Calculated properties

| Formula | Space group | Theory | Result | measured |
|---|---|---|---|---|
| AcO(NO3) | Pmmn | r²SCAN | electron m* (∥ b) 4.7 m_e; electron mass parallel to the a-axis 6.4 m_e; electron effective mass along [001] 20 m_e | - |
| NH4LuP2O7 | P21/c | r²SCAN | ΔH_f -2.09 eV atom⁻¹ | - |
| CuNbF6 | P-31c | r²SCAN | average Bader charge of Cu 1.04 e; average Bader charge of Nb 3.06 e; average Bader charge of F -0.68 e | - |
| Au4InSnBi2 | Imma | r²SCAN | ΔH_f -0.06 eV atom⁻¹ | - |
| C3H7N2NaO5 | P212121 | r2SCAN+rVV10 | volume per atom 8.8 Å3/atom | volume = 9.22 Å³/atom (100 K, diffraction) |
| Ra6Se5S | C2/m | r2SCAN+rVV10 | convex hull distance ΔE_hull 3 meV atom⁻¹; cohesive energy per atom 4.47 eV atom⁻¹; crystallographic density D_x 6.37 g/cm^3; formation energy E_f calculated with spin–orbit coupling (SOC) -2.255 eV atom⁻¹ | - |
| C28H26Cl6N4Pt | P-1 | r2SCAN+rVV10 | convex hull distance ΔE_hull 183 meV atom⁻¹; cohesive energy per atom 4.93 eV atom⁻¹; crystallographic density D_x 1.92 g/cm^3; formation energy E_f calculated with spin–orbit coupling (SOC) -0.162 eV atom⁻¹ | - |
| Ca4Bi6O13 | Amm2 | GW (G0W0@r2SCAN) | computed E_g 3.31 eV | band gap = 2.82 eV (powder, diffuse reflectance) |
| NiRhPt2 | I4/mmm | r²SCAN | bulk resistivity times mean free path along the axis where the product is largest 9.77 ×10⁻¹⁶ Ω m²; transport spin polarization -7 % | - |
| ZrPtAl2 | Pnma | r²SCAN | imaginary part of the interband dielectric function at 3 eV 17; imaginary part of the interband dielectric function at 5 eV 11 | - |
| Mn2NiAuN | P4/mmm | r²SCAN | absolute local spin moment on Mn including SOC 3.34 μB | - |
| Cu2HgSiTe3S | Cm | r2SCAN+rVV10 | mean Cu Bader volume 16.0 Å3; mean Hg Bader volume 27.4 Å3; mean Si Bader volume 14.1 Å3; mean Te Bader volume 34.1 Å3; mean S Bader volume 26.0 Å3 | - |
| SrCu(TeO3)2 | C2/c | r2SCAN+U | mean Cu spin magnetic moment including the spin polarization it induces 1 μB | - |
| Tl2TiBr5Cl | I4mm | r2SCAN+rVV10 | computed E_g 1.59 eV | - |
| Mg3MnO4 | Pmmm | r2SCAN+U | average Bader charge of Mg 1.75 e; average Bader charge of Mn 1.47 e; average Bader charge of O -1.68 e | - |
| Rh4Zn2GaSi | P4/mmm | r²SCAN | CIE L* 76; CIELAB a* (+ red, − green) 0.00; CIELAB b* 0.00; chroma C* 0.00 | - |